First-principles data

optB86b-vdW gives Sb$_2$OS$_2$ (antimony oxysulfide) (P4/nmm) a volume of 20.1 Å³ per atom. As measured, Sb2OS2 (P-1) has a volume of 22.01 Å³/atom (diffraction).
r2SCAN gives Ba$_3$WO$_5$Cl$_2$ (Amm2) an electronic permittivity of 3.39.
r2SCAN+rVV10 predicts that Ba$_2$NH (barium hydride nitride) (R$\bar{3}$m) has a change of the mean refractive index with pressure of 30.47 10⁻³ per GPa, a largest stress-optic coefficient of 69 per TPa, a largest acousto-optic figure of merit for longitudinal sound of 72.1 10⁻¹⁵ s³/kg and a largest Brillouin figure n⁷p²/ρv of 3686.3 10⁻⁹ m² s/kg.
r2SCAN+D4 gives Lu$_2$Se$_2$ClF (P2$_1$/m) a formation energy of -2.71 eV per atom.